{"compound": "ordered Al₀.₇₅Ga₀.₂₅P", "space_group": "P4̄3m, No. 215", "method": "DFT-r2SCAN", "calculated band gap [eV]": 1.95}
{"compound": "Al₂CS", "space_group": "R3m, No. 160", "system": "(112̄0) slab, film thickness 8.6 Å", "method": "DFT-PBEsol", "calculated band gap [eV]": 0.58}
{"compound": "MoSiC₂", "space_group": "R3m, No. 160", "system": "(112̄0) slab, film thickness 4.7 Å", "method": "DFT-PBEsol", "calculated band gap [eV]": 0.00}
{"compound": "scheelite-type ZrGeO₄", "system": "(0 0 1) slab, film thickness 13.2 Å", "method": "DFT-PBE", "calculated band gap [eV]": 3.95}
{"compound": "SnGeSSe", "space_group": "P21/m", "system": "sheet, 1 layer", "method": "HSE06@PBE", "calculated band gap [eV]": 1.47}
{"compound": "Au₂SiP₂", "space_group": "Cmcm, No. 63", "method": "DFT-r2SCAN", "calculated band gap [eV]": 0.00}
{"compound": "Sb4S3Te3", "space_group": "Cm", "system": "sheet, 2 layers", "method": "rev-vdW-DF2", "calculated band gap [eV]": 0.31}
{"compound": "ordered Rb₀.₅K₀.₅Ba₃", "space_group": "P6̄m2, No. 187", "method": "DFT-PBEsol", "calculated band gap [eV]": 0.00}
{"compound": "BP", "system": "(110) film, about 10 Å thick, with Sb for the outermost P", "method": "WC", "calculated band gap [eV]": 0.00}
{"compound": "ordered Hf₀.₅Ti₀.₅NiSn", "space_group": "Pmn2₁, No. 31", "system": "(1 1 0) slab, film thickness 11.5 Å", "method": "DFT-PBE", "remark": "doubtful: the gap is so narrow that the bands may be crossed or inverted", "calculated band gap [eV]": 0.04}
{"compound": "InAlO₃", "space_group": "R3c, No. 161", "system": "(112̄0) slab, film thickness 5.2 Å", "method": "HSE06@PBE", "calculated band gap [eV]": 3.13}
{"compound": "ordered SrS₀.₂₅Se₀.₇₅", "space_group": "R3̄m, No. 166", "system": "(101̄0) slab, film thickness 5.0 Å", "method": "DFT-PBEsol", "remark": "doubtful: the gap is so narrow that the bands may be crossed or inverted", "calculated band gap [eV]": 0.03}
{"compound": "Na₃Cl₂I", "space_group": "P3̄m1, No. 164", "system": "(112̄0) slab, film thickness 8.5 Å", "method": "DFT-HSE06", "calculated band gap [eV]": 4.37}
{"compound": "Sc3In2N5", "space_group": "C2/m", "method": "DFT-HSE06", "calculated band gap [eV]": 2.82}
{"compound": "FeSi-type RuSi", "space_group": "P2₁3, No. 198", "system": "(0 0 1) slab, film thickness 16.6 Å", "method": "PBE0", "calculated band gap [eV]": 0.00, "observed": "bulk RuSi (P213): band gap = 0.26 eV (electrical transport)"}
{"compound": "Sb4AsTe4Br", "space_group": "Cm", "method": "DFT-HSE06", "remark": "doubtful: the step to a band edge, which was taken from another method's bands, may not hold here", "calculated band gap [eV]": 0.35}